{"compound": "As", "system": "sheet", "method": "HSE06 hybrid DFT", "theoretical widest gap in the density of states around EF [eV]": 1.263, "theoretical occupied-unoccupied gap [eV]": 1.263}
{"compound": "Cu2CoSnS4", "space_group": "I-42m", "system": "Fe substituting for Co, 1 in 4", "method": "r2SCAN meta-GGA", "theoretical widest gap in the density of states around EF [eV]": 0.249, "theoretical occupied-unoccupied gap [eV]": 0.249}
{"compound": "tantalum oxide Ta2O5", "space_group": "Cmmm, orthorhombic", "system": "tungsten replacing tantalum (WTa), 12.5% W", "method": "DFT (PBEsol)", "theoretical widest gap in the density of states around EF [eV]": 1.516, "theoretical occupied-unoccupied gap [eV]": 0.000, "experimental value": "undoped Ta2O5 (Amm2): band gap = 4.0 eV (powder, diffuse reflectance)"}
{"compound": "C2HfSi", "space_group": "P3m1, trigonal", "system": "phosphorus replacing carbon (PC) (next to 1 Si), 1 in 16", "method": "DFT (PBE)", "theoretical widest gap in the density of states around EF [eV]": 0.503, "theoretical occupied-unoccupied gap [eV]": 0.000}
{"compound": "BiGe2SbTe5", "space_group": "P3m1, trigonal", "method": "WC", "theoretical widest gap in the density of states around EF [eV]": 0.394, "theoretical occupied-unoccupied gap [eV]": 0.394}
{"compound": "InGaSSe", "space_group": "Cm", "system": "Cl substituting for S, 1 in 9", "method": "PBE+D3(BJ)", "theoretical widest gap in the density of states around EF [eV]": 0.735, "theoretical occupied-unoccupied gap [eV]": 0.000}
{"compound": "Cs2AuCuO2", "space_group": "C2/m", "system": "Zn substituting for Cu, 1 in 6", "method": "HSE06 hybrid DFT", "theoretical widest gap in the density of states around EF [eV]": 1.684, "theoretical occupied-unoccupied gap [eV]": 0.125, "highest spin magnetic moment among all atomic sites [μB]": 0.066}
{"compound": "delafossite CuInO2", "space_group": "R-3m", "method": "DFT (PBEsol)", "theoretical widest gap in the density of states around EF [eV]": 0.215, "theoretical occupied-unoccupied gap [eV]": 0.215}
{"compound": "B3PSb2", "space_group": "P3m1, trigonal", "system": "neutral phosphorus antisite on the boron site (PB) (next to 3 P and 1 Sb), under +1% of biaxial strain in the (0001) plane ({111} on the underlying cubic axes), 54-atom cell", "method": "DFT (PBEsol)", "theoretical widest gap in the density of states around EF [eV]": 0.316, "theoretical occupied-unoccupied gap [eV]": 0.316}
{"compound": "GeSi", "space_group": "Imm2, orthorhombic", "system": "neutral silicon antisite on the germanium site (SiGe) (site 5 of 5), 30-atom cell", "method": "r2SCAN+rVV10", "theoretical widest gap in the density of states around EF [eV]": 0.613, "theoretical occupied-unoccupied gap [eV]": 0.613, "experimental value": "Si0.5Ge0.5 (alloy, amorphous): optical gap = 1.43 eV (film, hydrogenated a-Si,Ge:H, about 50 at.% Ge, magnetron sputtered, Tauc plot)"}
{"compound": "rhombohedral Al4C3", "system": "under +1.5% of biaxial strain in the (0001) plane", "method": "DFT-LDA", "theoretical widest gap in the density of states around EF [eV]": 1.426, "theoretical occupied-unoccupied gap [eV]": 1.426, "experimental value": "unstrained Al4C3 (R-3m): band gap = 3.0 eV (approximate value)"}
{"compound": "O3SSn2", "space_group": "R-3m, rhombohedral", "system": "neutral sulfur antisite on the tin site (SSn) (6-fold site), 24-atom cell", "method": "SCAN", "theoretical widest gap in the density of states around EF [eV]": 2.080, "theoretical occupied-unoccupied gap [eV]": 2.080}